crystal & space group & experiment & functional & result \\
\hline
BaGa4Sn & #156 & - & SevenNet-0 (machine-learned potential) & shear modulus (Hill average) 5.05 GPa; Young's modulus (Hill average) 14.44 GPa; highest zone-centre vibration of the computed cell 133.5 cm⁻¹; energy of mixing from BaSn5 and BaGa5 in the P6/mmm structure 16.16 meV/atom; Poisson's ratio (Hill average) 0.429; longitudinal speed of sound in a polycrystal 2.623 km/s \\
AlB5P5N & #157 & - & PET-MAD-S 1.6 (machine-learned potential) & shear modulus (Hill average) 133.2 GPa; Young's modulus (Hill average) 314.5 GPa; elastic constant C11 339.3 GPa; elastic constant C12 72.48 GPa; elastic constant C13 54.55 GPa; elastic constant C33 438.9 GPa \\
GaBP2 & #26 & - & PET-MAD-S 1.6 (machine-learned potential) & shear modulus (Hill average) 85.66 GPa; Young's modulus (Hill average) 205.8 GPa \\
Cd6Te2S3Se & Cm & - & PET-OMat-S (machine-learned potential) & shear modulus (Hill average) 14.53 GPa; Young's modulus (Hill average) 39.29 GPa; highest zone-centre vibration of the computed cell 258.3 cm⁻¹; energy of mixing from Cd6S5Se and Cd6Te5Se in the Cm structure 18.54 meV/atom \\
ordered Hf2.5Zr0.5SiO8 & #119 & - & MACE-MPA-0+D3(BJ) (machine-learned potential) & shear modulus (Hill average) 92.62 GPa; Young's modulus (Hill average) 246.7 GPa; highest zone-centre vibration of the computed cell 807.2 cm⁻¹; energy of mixing from Zr3SiO8 and Hf3SiO8 in the P-43m structure 1.634 meV/atom; Poisson's ratio (Hill average) 0.332; longitudinal speed of sound in a polycrystal 6.560 km/s \\
CoNiB & Ima2 & - & PET-OMat-S (machine-learned potential) & shear modulus (Hill average) 104.7 GPa; Young's modulus (Hill average) 276.5 GPa; Poisson's ratio (Hill average) 0.320; longitudinal speed of sound in a polycrystal 6.955 km/s; transverse speed of sound in a polycrystal 3.576 km/s; elastic Debye temperature 580.1 K \\
Co2Ni2Cu & #71 & - & MACE-MPA-0 (machine-learned potential) & shear modulus (Hill average) 91.75 GPa; Young's modulus (Hill average) 236.7 GPa \\
MnZn3S4 & Pm-3m & - & LDA & shear modulus (Hill average) 52.42 GPa; Young's modulus (Hill average) 133.8 GPa; highest zone-centre vibration of the computed cell 300.2 cm⁻¹; largest spin moment on one atom 3.696 μB; energy of mixing from MnS and ZnS in the Fm-3m structure 5.291 meV/atom; Poisson's ratio (Hill average) 0.276 \\
Cd6ZnTe7 & Cm & - & MACE-MPA-0 (machine-learned potential) & shear modulus (Hill average) 12.83 GPa; Young's modulus (Hill average) 34.27 GPa; Poisson's ratio (Hill average) 0.336 \\
ordered Ge1.5Si1.5N4 & #9 & - & PBE & shear modulus (Hill average) 107.5 GPa; Young's modulus (Hill average) 271.4 GPa \\
ordered InSnO3I0.5Br0.5 & #69 & - & SevenNet-0 (machine-learned potential) & shear modulus (Hill average) 37.31 GPa; Young's modulus (Hill average) 98.40 GPa; highest zone-centre vibration of the computed cell 616.4 cm⁻¹; energy of mixing from InSnO3Br and InSnO3I in the Pmmm structure 2.810 meV/atom \\
Cd3ZnS2Te2 & Cmm2 & - & Stillinger-Weber (force field) & shear modulus (Hill average) 27.82 GPa; Young's modulus (Hill average) 71.77 GPa; highest zone-centre vibration of the computed cell 393.2 cm⁻¹; Poisson's ratio (Hill average) 0.290; longitudinal speed of sound in a polycrystal 4.173 km/s; transverse speed of sound in a polycrystal 2.269 km/s \\
Y2PN & #123 & - & WC & shear modulus (Hill average) 82.09 GPa; Young's modulus (Hill average) 198.3 GPa; energy of mixing from YN and YP in the Fm-3m structure 337.7 meV/atom; Poisson's ratio (Hill average) 0.208; longitudinal speed of sound in a polycrystal 6.657 km/s; transverse speed of sound in a polycrystal 4.042 km/s \\
mercury(II) telluride (HgTe) & #216 & shear modulus 14.7 GPa, Young's modulus 39.4 GPa (290 K, Hill average from single-crystal stiffnesses), C11 53.61 GPa (sphalerite, 300 K), C12 36.6 GPa (zinc blende, 300 K), C44 20.4 GPa (single crystal, 290 K), Poisson's ratio 0.35 (290 K, Hill average from single-crystal stiffnesses) & MACE-MPA-0 (machine-learned potential) & shear modulus (Hill average) 14.54 GPa; Young's modulus (Hill average) 38.70 GPa; elastic constant C11 49.34 GPa; elastic constant C12 32.47 GPa; elastic constant C44 20.94 GPa; Poisson's ratio (Hill average) 0.331 \\
NaAg3Li4S4 & P-43m & - & PBE+D3(BJ) & shear modulus (Hill average) 17.65 GPa; Young's modulus (Hill average) 47.75 GPa; highest zone-centre vibration of the computed cell 341.9 cm⁻¹; energy of mixing from NaLiS and AgLiS in the F-43m structure 4.209 meV/atom; Poisson's ratio (Hill average) 0.352; longitudinal speed of sound in a polycrystal 4.404 km/s \\
Li4MgHg2Ge & #160 & - & PET-MAD-S 1.6 (machine-learned potential) & shear modulus (Hill average) 15.44 GPa; Young's modulus (Hill average) 41.07 GPa; elastic constant C11 75.34 GPa; elastic constant C12 26.44 GPa; elastic constant C13 16.35 GPa; elastic constant C33 92.71 GPa \\